First-principles data

LDA (VWN) predicts that CoPt₂ (I4/mmm, #139) has a calculated VBM–CBM gap of 0.00 eV.
When unstrained MnSeO4 (Pnma) is measured, the volume is 13.39 Å³/atom (diffraction). DFT (PBEsol) gives manganese selenate (Cmcm, #63) (-2.25% biaxial strain in the (001) plane) a volume per atom of 12.8 Å³/atom.